Simulation summary

PBE+D3(BJ) run on GaTaTe₄ [No. 10] finished: computed energy gap = 0.0 eV
DFT (LDA) run on Ge₂Sb₂S₅ [No. 164] finished: enthalpy of formation = -0.3 eV per atom
DFT-HSE06 run on In₃Al₃PAs₅ [No. 156] finished: computed lowest direct bandgap = 1.479 eV
DFT-PBEsol run on SnPbGe₂ [No. 115] finished: lattice parameter a = 4.394 angstrom, unit cell dimension c = 6.219 angstrom, crystal density = 6.515 g/cm³, average nearest-neighbour interatomic distance = 2.678 angstrom
PET-MAD-S 1.6+D3(BJ) (machine-learned potential) run on In3Ga2Sb5 [Cm] (remark: without LO-TO splitting) finished: highest phonon wavenumber at q = 0 (without LO–TO splitting) = 210 cm⁻¹
rVV10 run on Rb2PtF6 [P-3m1], +2.25% shear strain between [11-20] and [1-100] finished: computed energy gap = 2.6 eV
DFT-HSE06 run on low cristobalite (SiO₂) finished: computed lowest direct bandgap = 7.396 eV; vs measured: SiO2 (P42/mnm): optical gap 8.75 eV (single crystal, 290 K, optical absorption threshold)
DFT (LDA) run on 2H-WSe₂, -1.2% isotropic strain within the (0001) plane finished: mean atomic volume = 19 A^3/atom; vs measured: unstrained WSe2 (P63/mmc): volume 20.15 Å³/atom (diffraction)
DFT-PBEsol run on defect chalcopyrite HgGa₂Se₄ [No. 82], +2% isotropic strain within the (001) plane finished: m_e* = 0.10 m₀
DFT-PBE run on SrCoSO [No. 63] (remark: not the ground state) finished: enthalpy of formation = -1.5 eV per atom
DFT-PBEsol run on LiCaSb [No. 129] finished: elastic-constant Debye temperature T_D = 308.5 K
DFT-r2SCAN run on In₃AlO₆ [No. 146] finished: lowest optical phonon frequency at Γ (imaginary shown as negative) = 138.3 cm⁻¹